Simulation summary

[r2SCAN+D4] rock-salt YS (Fm-3m): isotropic shear modulus = 49.5 GPa, isotropic Young's modulus = 128 GPa, isotropic Poisson's ratio = 0.292, elastic constant C11 = 251 GPa, elastic constant C12 = 28.3 GPa, elastic constant C13 = 28.3 GPa; vs observed: shear modulus = 48.9 GPa (from the elastic constants, on a single crystal), Young's modulus = 125.5 GPa (single crystal, isotropic average of ultrasonic single-crystal elastic constants), Poisson's ratio = 0.284 (single crystal, isotropic average of ultrasonic single-crystal elastic constants), C11 = 250 GPa, C12 = 20 GPa
[r2SCAN+U] CaFeSi2O6 (C2/c): isotropic shear modulus = 51.0 GPa, isotropic Young's modulus = 134 GPa, isotropic Poisson's ratio = 0.309, elastic constant C11 = 213 GPa, elastic constant C12 = 88.0 GPa, elastic constant C13 = 66.1 GPa; vs observed: shear modulus = 61 GPa (hedenbergite)
[LDA] cubic BaSnO3: isotropic shear modulus = 104 GPa, isotropic Young's modulus = 257 GPa, isotropic Poisson's ratio = 0.242, elastic constant C11 = 312 GPa, elastic constant C12 = 93.4 GPa, elastic constant C13 = 93.4 GPa; vs observed: shear modulus = 99.9 GPa (ceramic, 298 K, 95% dense), Young's modulus = 244 GPa (cubic, ceramic, 298 K, about 95% dense), Poisson's ratio = 0.221 (polycrystal, 95% dense, ultrasonic pulse-echo)
[BEEF-vdW] bcc Li: isotropic shear modulus = 5.01 GPa, isotropic Young's modulus = 13.6 GPa, isotropic Poisson's ratio = 0.360, elastic constant C11 = 17.6 GPa, elastic constant C12 = 15.5 GPa, elastic constant C13 = 15.5 GPa; vs observed: shear modulus = 2.83 GPa (acoustic pulse-echo), Young's modulus = 11.5 GPa (bcc), Poisson's ratio = 0.36 (bcc), C11 = 13.5 GPa (bcc, 298 K), C12 = 11.4 GPa (single crystal, 298 K, adiabatic)
[PBEsol] calcite-type MnCO3: isotropic shear modulus = 45.1 GPa, isotropic Young's modulus = 119 GPa, isotropic Poisson's ratio = 0.316, elastic constant C11 = 210 GPa, elastic constant C12 = 90.9 GPa, elastic constant C13 = 72.5 GPa; vs observed: C11 = 224 GPa (Brillouin scattering), C12 = 93 GPa (Brillouin scattering), C13 = 76 GPa (Brillouin scattering)
[LAK] antifluorite Mg2Ge (Fm-3m): isotropic shear modulus = 50.8 GPa, isotropic Young's modulus = 116 GPa, isotropic Poisson's ratio = 0.146, elastic constant C11 = 122 GPa, elastic constant C12 = 21.0 GPa, elastic constant C13 = 21.0 GPa; vs observed: shear modulus = 46.9 GPa (single crystal, isotropic average of measured single-crystal elastic constants), C11 = 118 GPa (single crystal, 298 K, adiabatic), C12 = 23 GPa (single crystal, 298 K, adiabatic)
[r2SCAN] Mg3Al2Si3O12 (Ia-3d): isotropic shear modulus = 93.7 GPa, isotropic Young's modulus = 239 GPa, isotropic Poisson's ratio = 0.273, elastic constant C11 = 302 GPa, elastic constant C12 = 112 GPa, elastic constant C13 = 112 GPa; vs observed: shear modulus = 89.6 GPa (pyrope, 298 K, Voigt-Reuss-Hill average), Poisson's ratio = 0.274 (295 K, Voigt-Reuss-Hill average of measured elastic constants), C11 = 296 GPa (pyrope, single crystal, 298 K, adiabatic), C12 = 117 GPa (pyrope, garnet, single crystal, 298 K)
[HSEsol] rocksalt TaC: isotropic shear modulus = 256 GPa, isotropic Young's modulus = 623 GPa, isotropic Poisson's ratio = 0.217, elastic constant C11 = 839 GPa, elastic constant C12 = 131 GPa, elastic constant C13 = 131 GPa; vs observed: shear modulus = 221 GPa, Young's modulus = 560 GPa, Poisson's ratio = 0.24 (298 K), C11 = 595 GPa (B1, single crystal, ultrasonics), C12 = 150 GPa (B1, single crystal, neutron data)